zircon-type ScVO4 (I41/amd) (-2.4% uniaxial strain along [001]) was studied in r2SCAN, where its volume equals 11.7 Å³/atom. In the lab, unstrained ScVO4 (I41/amd) shows a volume of 11.72 Å³/atom (diffraction).
RuAg (Pm-3m, cubic) was studied in vdW-DF2, where its volume equals 17.3 Å³/atom.
Within MACE-MPA-0 (machine-learned potential), Ga2In3As5 (I-4m2, tetragonal) is found to have a volume of 27.4 Å³/atom.
AgH2OCl (Pmma, orthorhombic) (biaxially strained by +1% in the (001) plane) was studied in r2SCAN, where its volume equals 13.9 Å³/atom.
Within PBEsol, Pr2Zr2O5S2 (I4/mmm) is found to have a volume of 17.0 Å³/atom.
NiCaSi2 (P6_3/mmc, hexagonal) (-1% strain applied along the [0001] axis) was studied in PET-OMAD-S (machine-learned potential), where its volume equals 16.8 Å³/atom.
Sr2AuZn3 (Imm2) was studied in PBEsol, where its volume equals 24.1 Å³/atom.
Within PET-MAD-S 1.6+D3(BJ) (machine-learned potential), F (Cmce) (remark: doubtful: it relaxed to a cell whose proportions differ from the given one's by over 8%) is found to have a volume of 14.5 Å³/atom.
CoPt6Si7 (P4/mmm, tetragonal) was studied in BEEF-vdW, where its volume equals 14.2 Å³/atom.
Cu5NiRu2 (C2/m, monoclinic) (under 20 GPa pressure) was studied in PBEsol, where its volume equals 11.1 Å³/atom.
Sr2MgPb3 (Cm) was studied in MACE-MPA-0 (machine-learned potential), where its volume equals 33.4 Å³/atom.
Ta7In (Cmmm) (at 9 GPa) was studied in PBEsol, where its volume equals 17.2 Å³/atom.
Within CHGNet 0.3.0 (machine-learned potential), AlZnCoBa (R3m, rhombohedral) (biaxially strained by +3% in the (11-20) plane) is found to have a volume of 24.0 Å³/atom.
Y2NiAl4Ge2 (I4/mmm) (-3.6% biaxial strain in the (110) plane) was studied in PET-OMat-S (machine-learned potential), where its volume equals 17.6 Å³/atom.
OsLaSbO6 (P312, trigonal) was studied in PBE0, where its volume equals 14.0 Å³/atom.
LuS (P6_3/mmc, hexagonal) was studied in r2SCAN, where its volume equals 19.6 Å³/atom. Measurements on LuS (Fm-3m) find a volume of 18.82 Å³/atom (diffraction).
EuCsTe2 (P6_3/mmc, hexagonal) (-2.4% strain applied along the [0001] axis) was studied in PBEsol, where its volume equals 39.8 Å³/atom.
Within r2SCAN, Sn4CuNi2 (R-3m, rhombohedral) (biaxially strained by -1% in the (0001) plane) is found to have a volume of 18.5 Å³/atom.
Within SOGGA, MoCsSO6 (P312, trigonal) (remark: doubtful) is found to have a volume of 15.5 Å³/atom.
Within r2SCAN, In13C2 (R-3m, rhombohedral) is found to have a volume of 28.4 Å³/atom.
Cu3P2O8 (P-1, triclinic) was studied in r2SCAN (remark: not the ground state), where its volume equals 10.9 Å³/atom. When it is measured, the volume is 10.82 Å³/atom (diffraction).
Zr2HfS3Se3 (R3, rhombohedral) (-0.5% strain applied along the [11-20] axis) was studied in rev-vdW-DF2, where its volume equals 23.6 Å³/atom.
MoPd3Ni (C2/c) was studied in PET-OMat-S (machine-learned potential), where its volume equals 14.3 Å³/atom.
Within SevenNet-l3i5 (machine-learned potential), AuNi3Hf4 (Pm, monoclinic) is found to have a volume of 17.3 Å³/atom.
GaAg2ScS4 (P1, triclinic) was studied in PET-MAD-S 1.6 (machine-learned potential), where its volume equals 22.8 Å³/atom.
Within rev-vdW-DF2, NbW3S5Te3 (P3m1) (+3% biaxial strain in the (0001) plane) is found to have a volume of 21.8 Å³/atom.
Within PBEsol, FeReGe (P6_3/mmc, hexagonal) is found to have a volume of 12.9 Å³/atom.
Within PBEsol, NbLaSrBaO6 (Cm, monoclinic) is found to have a volume of 15.4 Å³/atom.
β-TeO3 (-0.8% strain applied along the [0001] axis) was studied in PBEsol, where its volume equals 11.7 Å³/atom. In experiments on unstrained TeO3 (R-3c), the volume is 11.27 Å³/atom (diffraction).
Within optPBE-vdW, MoTa7 (P4/mmm, tetragonal) is found to have a volume of 18.0 Å³/atom.
Li2AgAsI6 (R-3) (at 4 GPa) was studied in PBEsol, where its volume equals 26.7 Å³/atom.
C3Se8 (P-1) (at 0.5 GPa) was studied in MACE-MPA-0+D3(BJ) (machine-learned potential), where its volume equals 23.2 Å³/atom.